Simulation summary

LiB4N4 (P-6m2, no. 187)
functional: DFT-PBE
magnetic moment per atom: 0.00 μB per atom

NaLiO (Pnma)
functional: DFT (r2SCAN)
crystallographic density D_x: 2.11 g/cm³
energy above the convex hull of competing phases: 41 meV atom⁻¹
atomization energy per atom: 3.46 eV/atom

manganese difluoride (P-31m, no. 162)
functional: DFT (r2SCAN)
formation energy per atom: -2.86 eV/atom
experiment: MnF2 (P42/mnm): formation enthalpy -189 kcal/mol (single crystal, 298 K)

zinc silicofluoride (R-3, no. 148)
functional: DFT (r2SCAN)
crystallographic density D_x: 3.91 g/cm³
energy above the convex hull of competing phases: -31 meV atom⁻¹
atomization energy per atom: 4.54 eV/atom

K3Au3P2 (R-3m)
functional: DD-r²SCANH with spin-orbit coupling
computed band gap: 1.62 eV

Gd2ONH (P3m1, no. 156)
functional: DFT (r2SCAN)
formation energy per atom: -2.13 eV/atom

AuBaBO3 (C2/c, no. 15)
functional: DFT (r2SCAN)
formation energy per atom: -2.24 eV/atom

K3RhO4 (I-42m)
functional: DFT (r2SCAN)
formation energy per atom: -1.19 eV/atom

Dy2AlGe2 (P4/mbm)
functional: DFT-PBE
atomic volume: 21.2 Å³/atom
experiment: volume 21.14 Å³/atom (295 K, diffraction)

Mn4Si (R-3m, no. 166)
functional: DFT (r2SCAN)
largest atomic magnetic moment: 3.61 Bohr magnetons
magnetic polarization J: 0.00 T
absolute value of the spin polarization at E_F: 0.0 %
energy of the lowest non-ferromagnetic order relative to the ferromagnetic state: -174 meV per magnetic atom

RhYGe (Pnma, no. 62)
functional: DFT (r2SCAN)
crystallographic density D_x: 7.83 g/cm³
atomization energy per atom: 5.53 eV/atom
DOS at E_F: 0.398 per eV per atom

Ni3MgO6 (R3, no. 146)
functional: r²SCAN+U
crystallographic density D_x: 5.37 g/cm³